{"compound": "Ti5Si2C3 MAX phase", "system": "(0001) face, top layer Ti, then C and, on the other side, top layer Si, then Ti and C", "method": "r²SCAN", "mean surface energy [J/m²]": 2.81, "mean tensile surface stress averaged over directions [N/m]": 0.4}
{"compound": "chromium phosphate", "space_group": "Imma", "system": "neutral point defect V(O), under O-rich conditions, 16j site with fractional coordinates 0.22, 0.14, 0.56", "method": "r2SCAN+U", "change of net moment [μB]": 0.0}
{"compound": "Mn1 Se4 Ta2", "space_group": "C2/m", "system": "(20-1) face, top layer Se, then Se and Ta", "method": "r²SCAN", "tensile surface stress averaged over directions [N/m]": 1.3}
{"compound": "Ba2 Bi1 Mg1 Sb1", "space_group": "Cmc21", "system": "point defect O(Sb), defect formation energy minimized over growth conditions", "method": "r2SCAN+rVV10 with HSE06 band edges", "formation energy with Fermi level at valence band top (charge +1) [eV]": 1.88}
{"compound": "2H-molybdenum disulfide", "system": "N(S)-V(Mo) pair", "method": "r²SCAN", "remark": "N_S–v_Mo(-1) can rearrange into a lower defect; N_S–v_Mo can rearrange into a lower defect", "binding energy (positive if they attract) (N_S(0) + v_Mo(-1) → N_S–v_Mo(-1)) [eV]": 0.19}
{"compound": "SrMgIn3", "space_group": "I-4m2", "system": "(101) surface, ending in half a plane of Sr over In", "method": "r²SCAN", "work function [eV]": 3.3}
{"compound": "Cu2 Ge2 Y1", "space_group": "I4/mmm", "system": "neutral point defect V(Cu), Cu-rich limit", "method": "r²SCAN", "defect formation energy [eV]": 0.6}
{"compound": "dicalcium germanide", "space_group": "Fm-3m", "system": "point defect Li(Ca), defect formation energy minimized over growth conditions", "method": "r2SCAN with HSE06 band edges", "formation energy with Fermi level at valence band top (charge 0) [eV]": 1.10, "formation energy with Fermi level at valence band top (charge -1) [eV]": 1.46}
{"compound": "W2MoSe2S4", "space_group": "P-6m2", "system": "Se vacancy", "method": "r2SCAN+rVV10 with HSE06 band edges", "unpaired electrons (charge 0)": 0.00, "unpaired electrons (charge -1)": 1}
{"compound": "Au2 Ba1 Se2", "space_group": "I41/amd", "system": "(110) face, top layer half a layer of Au, then BaSe2, from the bulk band edges", "method": "HSE", "ionization potential [eV]": 6.0}
{"compound": "Rb3Ti2Cl9", "space_group": "Cmc21", "system": "(021) surface, ending in Rb2Cl6 over Ti and, on the other side, ending in Rb over Cl", "method": "r2SCAN+U+rVV10", "mean surface energy [J/m²]": 0.25, "empty surface states below conduction bottom [eV]": 0.14, "mean tensile surface stress averaged over directions [N/m]": 0.1}
{"compound": "3R-tungsten diselenide", "system": "point defect Re(W)", "method": "r2SCAN+rVV10 with HSE06 band edges", "transition level above valence band (+1/0) [eV]": 1.06, "transition level below conduction band (+1/0) [eV]": 0.48}
{"compound": "CsAsSe2", "space_group": "Pbca", "system": "P on Se's site, site 8c at 0.02 0.63 0.72", "method": "r2SCAN+rVV10 with HSE06 band edges", "remark": "further charges may be stable", "emission width at 300 K (electron capture at charge 0) [eV]": 0.37}
{"compound": "monoclinic zirconia", "space_group": "P21/c", "system": "Cl(O)-N(O) pair", "method": "HSE", "remark": "Cl_O–N_O(+5) may not be converged", "binding energy (positive if they attract) (Cl_O(+1) + N_O(+4) → Cl_O–N_O(+5)) [eV]": 0.05}
{"compound": "S3 Si1 Sn1", "space_group": "P21/c", "system": "(110) face, top layer Sn, then 3 S", "method": "r2SCAN+rVV10", "outer atoms move out from slab middle (Sn) [Å]": -1.86}
{"compound": "Cs2LiScCl6", "space_group": "R-3m", "system": "Mg on Li's site", "method": "DD-RSH-CAM", "remark": "further charges may be stable", "transition level above valence band (+1/0) [eV]": 6.15, "transition level below conduction band (+1/0) [eV]": 1.63}
{"compound": "2H-aluminum nitride", "system": "Ge(Al)-Li(Al) pair", "method": "HSE", "net spin moment (charge 0) [μB]": 1, "net spin moment (charge -1) [μB]": 0}
{"compound": "barium hydroxybromide", "space_group": "Pnma", "system": "point defect H(i)", "method": "HSE", "transition level above valence band (+1/-1) [eV]": 4.23, "transition level below conduction band (+1/-1) [eV]": 1.52}
{"compound": "Mg7 Ni1 O8", "space_group": "P4/mmm", "system": "Mg diffusion via vacancies, ion charge: 2, path: the easiest that leads in all three directions", "method": "r2SCAN+U on a learned potential's paths", "migration barrier in all three directions [eV]": 2.25}
{"compound": "AgInSeS", "space_group": "Cc", "system": "Sn on In's site, in the growth that favours it most", "method": "r2SCAN+rVV10 with HSE06 band edges", "remark": "further charges may be stable", "formation energy with Fermi level in mid gap [eV]": 0.28}
{"compound": "ordered Ga0.25Al0.75P", "space_group": "P-43m", "system": "point defect P(i)", "method": "r2SCAN with HSE06 band edges", "unpaired electrons (charge +3)": 0.00, "unpaired electrons (charge +1)": 0.00, "unpaired electrons (charge 0)": 1, "unpaired electrons (charge -1)": 0.00}
{"compound": "Cu1 Hf2 La1 N4", "space_group": "Cmcm", "system": "point defect La(Hf), assuming phase equilibrium with the bulk decomposition products", "method": "r2SCAN with HSE06 band edges", "formation energy with Fermi level in mid gap [eV]": 1.21}
{"compound": "hcp Dy", "space_group": "P63/mmc", "system": "(0001) surface, ending in Dy over Dy", "method": "r²SCAN", "surface energy [J/m²]": 1.0}
{"compound": "O12 Y4 Zr3", "space_group": "P-1", "system": "(01-1) face, top layer 2 O, then O, from the bulk band edges", "method": "HSE", "electron affinity [eV]": 1.6}
{"compound": "olivine-type Mg2SiS4", "system": "point defect Al(Si)", "method": "r2SCAN with HSE06 band edges", "remark": "further charges may be stable", "unpaired electrons (charge 0)": 1, "unpaired electrons (charge -1)": 0.00}
{"compound": "Fe3 O12 P3 Sr1", "space_group": "Imma", "system": "(011) face, top layer Sr, then 2 O, half a layer of Fe, O and 2 P, from the bulk band edges", "method": "r2SCAN+U", "electron affinity [eV]": 3.3}
{"compound": "calcium-ferrite-type CaGa2O4", "space_group": "Pnma", "lab value": "CaGa2O4 (P21/c): volume 13.29 Å³/atom (diffraction)", "method": "r²SCAN", "volume [Å³ per atom]": 10}
{"compound": "Cl1 Dy1 Mo1 O4", "space_group": "C2/m", "system": "(100) face, top layer O, then Cl and Mo", "method": "r²SCAN", "remark": "4f levels left out", "filled surface states above valence top [eV]": 0.67, "tensile surface stress averaged over directions [N/m]": 1.2}
{"compound": "Al1 Ge3 Hf2", "space_group": "Amm2", "system": "(100) face, top layer HfGe2, then HfAlGe", "method": "r²SCAN", "work function [eV]": 4.2}
{"compound": "Bi1 F1 S2 Sr1", "space_group": "P4/nmm", "system": "(001) face, top layer S, then Bi, from the bulk band edges", "method": "r2SCAN+rVV10", "electron affinity [eV]": 4.3}
{"compound": "ordered Mg0.5Cd0.5O", "space_group": "R-3m", "system": "(10-14) face, top layer O, then MgCd", "method": "r²SCAN", "surface energy [J/m²]": 0.8}
{"compound": "BaGa2Si2O8", "space_group": "C2/c", "system": "(11-1) surface, ending in O over GaSi, 2 O and 4 O", "method": "r²SCAN", "outer atoms move out from slab middle (O) [Å]": -2.48}